| Compound | Space group | Method | Calculated energy gap [eV] | expt. |
|---|---|---|---|---|
| Sr2WO5 | Pnma | HSE06 | 3.10 | Sr2WO5 (Pna21): band gap 4.0 eV (powder, UV-vis diffuse reflectance) |
| Zr3V3C | Fd-3m, no. 227 | r2SCAN | 0.00 | - |
| Y2Ni4GeP3 | P4mm | r2SCAN | 0.00 | - |
| NaMgH3 | Pnma | r2SCAN | 4.14 | - |
| Ca5Si2N6 | C2/c, no. 15 | r²SCANh | 3.33 | - |
| CsClO4 | Pnma | r2SCAN | 6.58 | - |
| Y2CuGe4O12 | P-1, no. 2 | HSE06 | 4.29 | - |
| Li2IrF6 (dilithium hexafluoroiridate) | P-31m, no. 162 | HSE06 | 2.19 | - |